DFT results

1. Fe6Ni8AlGa (Cmmm): DFT (r2SCAN) ν_VRH 0.309, speed of sound (longitudinal, polycrystalline) 5.984 km/s, transverse sound velocity vt of the polycrystalline aggregate 3.146 km/s, Debye temperature (elastic) 465.3 K
2. Cr2CuAgSbS6 (C2): DFT-PBEsol ν_VRH 0.383, speed of sound (longitudinal, polycrystalline) 4.335 km/s, transverse sound velocity vt of the polycrystalline aggregate 1.890 km/s, Debye temperature (elastic) 229.2 K
3. β-MnSe: DFT (r2SCAN) ν_VRH 0.384, speed of sound (longitudinal, polycrystalline) 4.203 km/s, transverse sound velocity vt of the polycrystalline aggregate 1.827 km/s, Debye temperature (elastic) 207.5 K; vs experimental value: MnSe (cubic, Fm-3m): Debye temperature 360 K
4. TiOsRuSi (F-43m): DFT-PBEsol ν_VRH 0.282
5. MgSc3S (Pm-3m): hybrid DFT (HSE06) ν_VRH 0.212
6. cubic double perovskite Sr2CrNbO6: DFT (r2SCAN) (remark: not the ground state) ν_VRH 0.247, speed of sound (longitudinal, polycrystalline) 7.676 km/s, transverse sound velocity vt of the polycrystalline aggregate 4.447 km/s, Debye temperature (elastic) 636.5 K
7. Ta4AlS8 (F-43m): DFT-PBEsol ν_VRH 0.319
8. ZrPtNi4 (F-43m): DFT (r2SCAN) ν_VRH 0.295, speed of sound (longitudinal, polycrystalline) 5.634 km/s, transverse sound velocity vt of the polycrystalline aggregate 3.039 km/s, Debye temperature (elastic) 433.2 K
9. BaIrGe (P2_13): DFT-PBEsol ν_VRH 0.410, speed of sound (longitudinal, polycrystalline) 3.276 km/s, transverse sound velocity vt of the polycrystalline aggregate 1.277 km/s, Debye temperature (elastic) 147.2 K
10. RhMnNi2Se8 (C2/m): r²SCAN+rVV10 (remark: not the ground state) ν_VRH 0.307
11. BaGa2O4 (Fd-3m): DFT-PBEsol ν_VRH 0.431, Γ-point frequency of the computational cell's topmost phonon branch 688.8 1/cm
12. bcc Ta: DFT-PBEsol ν_VRH 0.358, speed of sound (longitudinal, polycrystalline) 4.137 km/s, transverse sound velocity vt of the polycrystalline aggregate 1.943 km/s, Debye temperature (elastic) 250.0 K; vs experimental value: Poisson's ratio 0.35 (bcc, soft annealed), longitudinal speed of sound 4240 m/s, or 4.24 km/s (293 K), transverse speed of sound 2.09 km/s (polycrystal), Debye temperature 230 K (bcc, calorimetric)